When the (001) face of perovskite LuGaO3 in No. 62 (10.3 Å film) is calculated with HSE06 hybrid DFT, the EA is 3.0 eV.

We ran DFT (PBEsol) on the (11-20) face of SnHgS2 in No. 166 (5.4 Å film) and found that its EA is 4.6 eV.

When the (001) face of BaMgS2 in No. 62 (20.7 Å film) is calculated with HSE06 hybrid DFT, the EA is 3.2 eV.

When a sheet of Bi2Sb2S3Te3 in P2/m (1 layer) is calculated with HISS, the EA is 4.9 eV.

We ran HSE06+D3 on a 2D sheet of As2O3 in No. 5 (3 layers) and found that its EA is 1.8 eV.

When the (010) face of monoclinic double perovskite Sr2ScNbO6 (8.5 Å film) is calculated with r2SCAN meta-GGA, the EA is 2.8 eV.

When the (11-20) surface of CuBiS2 in R-3m (8.3 Å film) is calculated with DFT (PBEsol), the EA is 3.6 eV.

When the (001) surface of SrH4N2 in I41/amd (8.2 Å film) is calculated with r2SCAN meta-GGA, the EA is 1.4 eV.

When the (11-20) face of Li2TiN2 in No. 164 (9.1 Å film) is calculated with r2SCAN meta-GGA, the EA is 2.1 eV.

We ran r2SCAN meta-GGA on the (010) face of SnTiO3 in No. 11 (5.6 Å film) and found that its EA is 2.9 eV.

When the (001) face of CdGeO3 in No. 15 (7.9 Å film) is calculated with N12-SX, the EA is 4.8 eV.

We ran HSEsol on a (010) film of Cd4ZnS5 (about 10 Å thick ({110} on the underlying cubic axes), with Te for the outermost S) and found that its EA is 3.7 eV.

When a (11-20) film of MgZn3Te4 (about 11 Å thick) is calculated with DFT (PBEsol), the EA is 3.4 eV.

When a thin (010)-oriented layer of Li2TlCl3 (about 8 Å thick (on the ordered crystal's own axes)) is calculated with HSE06 hybrid DFT, the EA is 2.5 eV.

When the (010) surface of Sc3GaAlN5 in Imm2 (4.4 Å film) is calculated with vdW-DF-cx, the EA is 2.7 eV.

When a 2D sheet of HfSn4SSe9 in No. 8 (2 layers) is calculated with r2SCAN+D3(BJ) (remark: doubtful), the EA is 5.5 eV.

When the (010) face of BaO6Br2 in No. 15 (8.1 Å film) is calculated with r2SCAN+rVV10, the EA is 3.2 eV.

When a 2D sheet of Bi2SSe2 is calculated with GAM (remark: doubtful), the EA is 5.2 eV.

When the (010) face of Si5CGe4 in No. 8 (3.7 Å film) is calculated with r2SCAN meta-GGA, the EA is 4.4 eV.

We ran r2SCAN+D3(BJ) on the (11-20) face of HgGaSbTe in No. 160 (4.4 Å film) and found that its EA is 3.8 eV.

When the (11-20) face of KBiSe2 in No. 160 (6.3 Å film) is calculated with r2SCAN meta-GGA, the EA is 3.2 eV.

We ran r2SCAN+D3(BJ) on the (11-20) face of SrAlSiH in No. 156 (4.2 Å film) and found that its EA is 3.1 eV.

We ran DFT (PBEsol) on the (100) surface of Ba2Cu2O3 in C2/m (19.4 Å film) and found that its EA is 1.7 eV.

When the (10-10) face of Na3Sr3Sb2Bi in No. 189 (7.1 Å film) is calculated with HSEsol+SOC, the EA is 2.6 eV.

When the (001) face of RuBiO4 in No. 14 (7.3 Å film) is calculated with DFT-LDA, the EA is 5.2 eV.

When a 2D sheet of ScSbS3 in No. 11 (2 layers) is calculated with HSE06+D3(BJ), the EA is 4.5 eV.

We ran HISS on a 2D sheet of 14H-PbI2 (2 layers) and found that its EA is 3.7 eV.

When the (001) surface of MgZnS2 in Pnma (20.6 Å film) is calculated with r2SCAN+D3(BJ)-ATM, the EA is 3.0 eV.

We ran N12-SX on the (11-20) face of CdS in No. 160 (4.1 Å film) and found that its EA is 3.2 eV. As measured, CdS (P63mc) has an electron affinity of 4.8 eV (single crystal, photoemission).

We ran DFT (PBEsol) on a neutral Sn vacancy (next to 1 S and 5 Se) in a sheet of Sn3S2Se4 (27-atom cell) and found that its EA is 5.0 eV.

We ran DFT (PBEsol) on a thin (110)-oriented layer of Cd2ZnSe3 (about 8 Å thick ({21-30} on the underlying hexagonal axes), with S for the outermost Se) and found that its EA is 4.2 eV.

We ran DFT-LDA on the (010) face of Rb2Li2PbO4 in No. 12 (6.9 Å film) and found that its EA is 3.6 eV.